Q: What does PBEsol give for Al5P3As2 in I-4m2?
A: The bulk modulus K is 81 GPa.

Task: estimate the PBE result for quartz (SiO2) in No. 152.
Answer: Voigt–Reuss–Hill shear modulus 41.79 GPa, Hill-averaged Young's modulus 86.59 GPa, elastic stiffness coefficient c11 81.21 GPa, elastic stiffness coefficient c12 -1.36 GPa and elastic stiffness coefficient c13 8.07 GPa
In experiments on SiO2 (P3121), the shear modulus is 44.1 GPa (single crystal, Hill average of measured single-crystal constants), the Young's modulus is 76 GPa (quartz, single crystal, whisker, tensile along whisker axis), the C11 is 86.74 GPa (alpha quartz, single crystal), the C12 is 6.99 GPa (quartz, single crystal, constant electric field) and the C13 is 11.91 GPa (quartz, trigonal, single crystal, 298 K).